Computed values

## AgRh2Si [P4/mmm]
MACE-MPA-0 (machine-learned potential) results
E_form: -0.5 eV per atom

## Na2SnCl6 [P-31m]
LDA results
remark: doubtful: it includes the strain energy of another functional's geometry
E_form: -1.5 eV per atom

## CsNa2TaS4 [I-42m]
r2SCAN results
E_form: -1.4 eV per atom

## Ti3Ir2Ga3 [P-62m]
MACE-MPA-0 (machine-learned potential) results
E_form: -0.7 eV per atom

## V2Ru [P-3m1]
MS-B86bl results
remark: doubtful: it includes the strain energy of another functional's geometry
E_form: -0.4 eV per atom

## Cu2MnZrTe4 [Fmm2]
PBEsol results
E_form: -0.2 eV per atom

## TaCuAl [P4/nmm]
r2SCAN+SOC results
E_form: -0.1 eV per atom

## InGaNSb [Pmn2_1]
PBEsol+D3(BJ) results
remark: doubtful: it includes the strain energy of another functional's geometry
E_form: 0.1 eV per atom

## Ca2CuPtN [P4/mmm]
mBEEF results
E_form: -0.6 eV per atom

## Ta2HfSi2C5 [P3m1]
r2SCAN results
E_form: -0.1 eV per atom

## MgNb2O6 [C2/m]
PBEsol results
E_form: -2.7 eV per atom
experiment: MgNb2O6 (Pbcn): formation enthalpy = -2576 kJ/mol, or -2.966 eV/atom (powder, DSC heat of reaction of MgO with Nb2O5)

## Mn3Co [Pm-3m]
LDA results
remark: doubtful
E_form: -0.1 eV per atom

## NiCuAl [Imma]
HSE06 results
E_form: -0.1 eV per atom

## CaPdGeSi2 [I4mm]
PBEsol results
E_form: -0.6 eV per atom

## ZnTlInSnP4 [I-4]
PBEsol results
E_form: -0.1 eV per atom

## CaMg3Si2 [Pn-3m]
PET-OMAD-S (machine-learned potential) results
E_form: -0.2 eV per atom

## PtAg2 [I4/mmm]
PET-MAD-S 1.6 (machine-learned potential) results
E_form: 0.0 eV per atom

## AuCu [Pm-3m]
PBEsol results
E_form: 0.0 eV per atom
experiment: AuCu (phase not stated): formation enthalpy = -4.46 kcal/mol, or -0.0967 eV/atom (298.15 K)

## ZnLaPt [P4/nmm]
r2SCAN+SOC results
E_form: -0.9 eV per atom

## Au3TlTiS4 [P-43m]
vdW-DF-cx results
E_form: -0.4 eV per atom

## NiZnGa [Amm2]
PBEsol results
E_form: -0.3 eV per atom

## Sn3Cd2HgTe6 [P3m1]
r2SCAN results
E_form: -0.2 eV per atom

## AuGeP [P3m1]
RPA@r2SCAN results
remark: doubtful: it includes the strain energy of another functional's geometry
E_form: 0.2 eV per atom

## Sr2WO5 [C2/c]
SOGGA results
remark: doubtful: it includes the strain energy of another functional's geometry
E_form: -2.7 eV per atom